CsNaPb$_{2}$Cl$_{6}$ (P4/mmm, no. 123) by PET-OMat-S+D3(BJ) (machine-learned potential) -> elastic modulus C$_{44}$ 5.67 GPa, ν (Hill average) 0.286, longitudinal sound velocity v$_{l}$ (polycrystalline) 3.098 km s⁻¹, S-wave velocity of the polycrystalline material 1.696 km s⁻¹, θ$_{D}$ from the mean sound velocity 169.0 K
Nb$_{2}$O$_{5}$ (Pmmn, no. 59), -1% uniaxial strain along [001] by GGA-PBEsol -> cell volume per atom 13.8 Å3/atom; vs lab value: unstrained Nb2O5 (C2/c): volume = 11.91 Å³/atom (diffraction)
Ru9Rh (P-6m2), -1% biaxial strain in the (0001) plane by r²SCAN -> calculated bandgap energy 0.00 eV
Al$_{4}$Hf$_{3}$C$_{6}$ (R-3m, no. 166), -0.75% biaxial strain in the (0001) plane by GGA-PBEsol -> a-axis length 3.276 Å, unit cell dimension c 48.81 Å, crystal density 7.854 g/cm3, mean nearest-neighbour distance 2.099 Å, smallest first-neighbour distance of aluminum 1.921 Å, longest Al–neighbour distance in the first coordination sphere 2.193 Å
PdCo2Si6 (Immm) by WC -> density of states within about 0.2 eV of the Fermi energy 0.294 states/eV per atom
RbN$_{2}$ (I4/mmm, no. 139), +0.75% biaxial strain in the (100) plane by LDA -> calculated bandgap energy 0.00 eV
NaLiSn4As4 (P2/m), +1.6% biaxial strain in the (001) plane by GGA-PBE -> cell volume per atom 26.0 Å3/atom
LaTiAl2O6 (R32) by GGA-PBE (remark: without LO-TO splitting) -> highest Γ-point phonon frequency 744 cm⁻¹
La$_{2}$FeAlO$_{6}$ (R-3, no. 148), +1.6% biaxial strain in the (0001) plane, other dimensions held by PET-OMat-S (machine-learned potential) -> elastic strain energy 0.856 meV per atom, mean biaxial stress (tension positive) 2.048 GPa
Hf$_{3}$ZrO$_{8}$ (P-1, no. 2) by GGA-PBE (remark: doubtful) -> harmonic mean of the directional hole effective masses 1.278 m₀
Bi$_{3}$Sb$_{3}$Se$_{4}$S$_{2}$ (P3m1, no. 156), at 1.5 GPa by rev-vdW-DF2 -> cell volume per atom 27.0 Å3/atom
CuSe (F-43m, no. 216), on the lattice of CuS by r²SCAN (remark: without LO-TO splitting) -> highest Γ-point phonon frequency 280 cm⁻¹; vs lab value: unstrained CuSe (hexagonal CuSe, P63/mmc): highest zone-centre phonon = 262 cm⁻¹ (powder, micro-Raman spectroscopy)